GGA-PBE predicts that NbGeC2 (space group P63mc, No. 186) (6 GPa) has a cell parameter a of 3.264 Å, a c-axis length of 11.27 Å, a D_calc of 6.055 g/cm3, a mean NN distance of 2.020 Å and an average of the 4 shortest interatomic distances from the Nb site of 2.074 Å.
GGA-PBE gives NiCu4 (space group C2/m) (+3% biaxial strain in the (001) plane) a cell parameter a of 8.705 Å, a lattice parameter b of 2.627 Å, a c-axis length of 6.251 Å, a D_calc of 8.695 g/cm3, a mean NN distance of 2.506 Å and a distance from nickel to the closest atom in its first coordination shell of 2.500 Å.
PBE+D3(BJ) predicts that TiSeTe (space group P-3m1, No. 164) has a cell parameter a of 3.565 Å, a c-axis length of 12.82 Å, a D_calc of 5.989 g/cm3, a mean NN distance of 2.622 Å, a distance from tellurium to the closest atom in its first coordination shell of 2.794 Å and a longest center-to-vertex distance in the Te coordination polyhedron of 2.794 Å. When TiSeTe (CdI2 type, P-3m1) is measured, the density is 5.79 g/cm³ (X-ray diffraction).
LDA gives pyrite-type MgO2 a cell parameter a of 4.777 Å, a D_calc of 3.431 g/cm3, a mean NN distance of 1.668 Å, a distance from oxygen to the closest atom in its first coordination shell of 1.475 Å and a longest center-to-vertex distance in the O coordination polyhedron of 1.475 Å. Experiment gives it a density of 3.3 g/cm³. Experiment gives MgO2 (Pa-3) a = 4.839 Å (nanostructure, powder XRD matched to a JCPDF card).
GGA-PBEsol gives Pt2GeSi (space group Pmn21) a cell parameter a of 3.627 Å, a lattice parameter b of 5.710 Å, a c-axis length of 5.999 Å, a D_calc of 13.12 g/cm3, a mean NN distance of 2.459 Å and a distance from platinum to the closest atom in its first coordination shell of 2.420 Å.
GGA-PBE gives ZnTiCO (space group R3m, No. 160) (biaxial ε∥ = +1%, (10-10) plane) a cell parameter a of 3.403 Å, a c-axis length of 15.39 Å, a D_calc of 4.517 g/cm3, a mean NN distance of 1.928 Å, a distance from oxygen to the closest atom in its first coordination shell of 2.019 Å and a longest center-to-vertex distance in the O coordination polyhedron of 2.028 Å.
GGA-PBEsol gives CaMg2 (space group I4/mmm, No. 139) a cell parameter a of 3.736 Å, a c-axis length of 11.81 Å, a D_calc of 1.786 g/cm3 and a mean NN distance of 3.188 Å.
GGA-PBEsol predicts that Li7BiO6 (space group R3, No. 146) has a cell parameter a of 5.625 Å, a c-axis length of 15.05 Å, a D_calc of 4.271 g/cm3 and a mean NN distance of 1.929 Å.
PBE+D3(BJ) gives ordered MoS0.5SeTe0.5 (space group P3m1, No. 156) (biaxial ε∥ = +1.5%, (0001) plane) a cell parameter a of 3.348 Å, a c-axis length of 12.71 Å, a D_calc of 6.859 g/cm3, a mean NN distance of 2.532 Å, a distance from sulfur to the closest atom in its first coordination shell of 2.425 Å and a longest center-to-vertex distance in the S coordination polyhedron of 2.425 Å.
GGA-PBEsol gives a free-standing 2D crystal of HfSnSeS3 (uniaxial strain of +2% parallel to the shortest primitive vector) a cell parameter a of 7.398 Å, a lattice parameter b of 12.71 Å, a mean NN distance of 2.571 Å, an out-of-plane distance between the outermost atoms of 3.265 Å, a distance from selenium to the closest atom in its first coordination shell of 2.669 Å and a longest center-to-vertex distance in the Se coordination polyhedron of 2.706 Å.
r²SCAN predicts that Cu2NF (space group P-4m2, No. 115) has a cell parameter a of 2.893 Å, a c-axis length of 5.546 Å, a D_calc of 5.728 g/cm3, a mean NN distance of 1.938 Å, a distance from fluorine to the closest atom in its first coordination shell of 2.151 Å and a longest center-to-vertex distance in the F coordination polyhedron of 2.151 Å.
GGA-PBE predicts that BaPbO2S (space group P4/mmm) (at 10 GPa) has a cell parameter a of 4.296 Å, a c-axis length of 4.991 Å, a D_calc of 7.364 g/cm3, a mean NN distance of 2.396 Å and an average of the 4 shortest interatomic distances from the Pb site of 2.148 Å.
GGA-PBEsol gives M'-YTaO4 (space group P2/c) (-3% biaxial strain in the (100) plane) a cell parameter a of 5.200 Å, a lattice parameter b of 5.259 Å, a c-axis length of 5.128 Å, a D_calc of 7.949 g/cm3, a mean NN distance of 1.969 Å and a distance from oxygen to the closest atom in its first coordination shell of 1.874 Å. When YTaO4 (M' monoclinic, P2/c) is measured, a = 5.295, b = 5.46, c = 5.108 Å (300 K, P2/a setting, powder XRD, on the paper's own axes) and the density is 7.55 g/cm³ (lightly doped phosphor).
r²SCAN predicts that MgZn2Se3 (space group Imm2, No. 44) (under uniaxial strain of +4.5% in the [001] direction) has a cell parameter a of 3.999 Å, a lattice parameter b of 12.00 Å, a c-axis length of 6.028 Å, a D_calc of 4.499 g/cm3, a mean NN distance of 2.482 Å and a distance from selenium to the closest atom in its first coordination shell of 2.464 Å.
PBE+U predicts that Mg23Eu6B (space group Fm-3m) has a cell parameter a of 14.73 Å.
GGA-PBE gives a free-standing 2D crystal of BiSbTe3 a cell parameter a of 4.364 Å, a lattice parameter b of 7.568 Å, a mean NN distance of 3.060 Å and an out-of-plane distance between the outermost atoms of 7.521 Å.
PBE+U predicts that LiPd2FeO4 (space group P4/nmm, No. 129) has a cell parameter a of 6.926 Å and a c-axis length of 4.198 Å.
GGA-PBEsol predicts that anti-K2NiF4-type Ba4As2O has a cell parameter a of 5.152 Å, a c-axis length of 17.13 Å, a D_calc of 5.222 g/cm3 and a mean NN distance of 2.889 Å. Measurements on Ba4As2O (I4/mmm) find a = 5.125 Å.
PBE+U predicts that NaVF5 (space group Pnma) has a cell parameter a of 6.448 Å, a lattice parameter b of 8.241 Å and a c-axis length of 7.919 Å.
GGA-PBEsol predicts that Fe3CoPdNi7 (space group Pmm2, No. 25) (biaxial ε∥ = +0.75%, (001) plane) has a cell parameter a of 3.553 Å, a lattice parameter b of 3.594 Å, a c-axis length of 10.40 Å, a D_calc of 9.302 g/cm3, a mean NN distance of 2.458 Å and a distance from iron to the closest atom in its first coordination shell of 2.429 Å.
GGA-PBEsol predicts that EuZn2Ge2 (space group P4/nmm) (+3% biaxial strain in the (110) plane) has a cell parameter a of 4.283 Å, a c-axis length of 10.72 Å, a D_calc of 7.238 g/cm3, a mean NN distance of 2.658 Å, a distance from europium to the closest atom in its first coordination shell of 3.194 Å and a longest center-to-vertex distance in the Eu coordination polyhedron of 3.432 Å. As measured, unstrained EuZn2Ge2 (P4/nmm) has a = 4.309, c = 10.793 Å (single crystal, single-crystal X-ray diffraction).
PBE+D3(BJ) predicts that ordered W0.75Mo0.25Se2 (space group Pmm2, No. 25) (biaxial ε∥ = -0.75%, (010) plane) has a cell parameter a of 3.253 Å, a lattice parameter b of 12.79 Å, a c-axis length of 5.635 Å, a D_calc of 9.060 g/cm3, a mean NN distance of 2.527 Å and a distance from selenium to the closest atom in its first coordination shell of 2.523 Å.
GGA-PBE gives TaNbCN (space group P3m1) (+1.2% biaxial strain in the (0001) plane) a cell parameter a of 3.306 Å, a c-axis length of 5.817 Å, a D_calc of 9.043 g/cm3, a mean NN distance of 2.044 Å, a distance from carbon to the closest atom in its first coordination shell of 2.039 Å and a longest center-to-vertex distance in the C coordination polyhedron of 2.098 Å.
r2SCAN+D3(BJ) predicts that ordered W0.25Mo0.75S2 (space group Pmm2, No. 25) has a cell parameter a of 3.169 Å, a lattice parameter b of 12.34 Å, a c-axis length of 5.490 Å, a D_calc of 5.634 g/cm3, a mean NN distance of 2.400 Å and a distance from tungsten to the closest atom in its first coordination shell of 2.397 Å.